Simulation summary

In experiments on MgZn2O3 (alloy, P63mc), the band gap is 3.99 eV (film, optical transmission). CAM-B3LYP predicts that MgZn2O3 (No. 156) (ε_biax = +3% in the (0001) plane) has a computed Eg of 6.0 eV.
HSE06 predicts that CdGaAsO (R3m) has a frequency of the lowest Γ-point optical mode (negative values denote imaginary frequencies) of 61.06 cm⁻¹.
r²SCAN gives Cs2NaScH6 (No. 225) a formation energy of -0.4 eV/atom.
r²SCAN gives FeSi2 (No. 69) a density of states within about 0.4 eV of the Fermi energy of 0.250 states/eV per atom, a highest Γ-point phonon frequency of the simulation cell of 426.7 cm⁻¹ and a maximum local spin moment of 1.449 μB.
PBEsol gives D019 Fe3Ga (P63/mmc) (+1.6% uniaxial strain along [0001], other dimensions held) (remark: without LO-TO splitting) an ω_max(Γ) of 297 cm⁻¹.
r²SCAN gives Ni5InP (No. 123) a density of states within about 0.2 eV of the Fermi energy of 0.209 states/eV per atom.
PBEsol predicts that ordered KTlSe1.5S0.5 (No. 42) has a bulk modulus K of 22 GPa.
PBEsol predicts that Ru4Zn2AlGe (P4/mmm) (remark: without LO-TO splitting) has an ω_max(Γ) of 319 cm⁻¹.
r²SCAN predicts that MgAg2SnSe4 (No. 121) (ε_biax = +0.5% in the (100) plane) has a V/N of 27 Å^3/atom.
PBEsol gives GaAl2Sb3 (Immm) (remark: without LO-TO splitting) an ω_max(Γ) of 238 cm⁻¹.
LDA predicts that TiIr2In (No. 123) (cell parameters taken from ScIr2In) has a density of states within about 0.2 eV of the Fermi energy of 0.722 states/eV per atom and an average Fermi velocity of 3.147 10⁵ m/s.
r²SCAN predicts that PbCdSSe (No. 12) (remark: without LO-TO splitting) has an ω_max(Γ) of 210 cm⁻¹.
HSE06 predicts that Co2AlSi (Fm-3m) has a bulk modulus K of 213 GPa.
r²SCAN predicts that hexagonal MnCoGe (No. 194) has a V/N of 13 Å^3/atom.
In experiments on Ga2O3 (C2/m), a = 4.982, c = 13.433 Å (298 K, on the paper's own axes) and the density is 5.88 g/cm³ (β, X-ray density). r²SCAN gives beta-Ga2O3 (No. 12) a cell length a of 12.26 angstrom, a cell length b of 3.039 angstrom, a lattice parameter c of 5.808 angstrom, a mass per unit volume of 5.927 g/cm^3, a ⟨dNN⟩ of 1.862 angstrom and a ∠(a, c) of the conventional cell of 103.8 °.
r²SCAN predicts that Ti3C2N (No. 164) has a room-temperature resistivity of 12 μΩ cm.